Calculated properties

Compound & Symmetry & measured & Method & Calculated E$_{g}$^dir [eV] \\
\hline
HAsO2 & Pc & - & HSE06 hybrid DFT & 5.81 \\
PbHfO$_{3}$ & P4mm & PbHfO3 (perovskite, Pbam): band gap = 3.4 eV (optical measurement) & r2SCAN meta-GGA & 3.10 \\
YBiTe3 & R3m & - & r²SCAN+rVV10 & 1.26 \\
ZnCN2 & I-4m2 & - & HSE06 hybrid DFT & 4.96 \\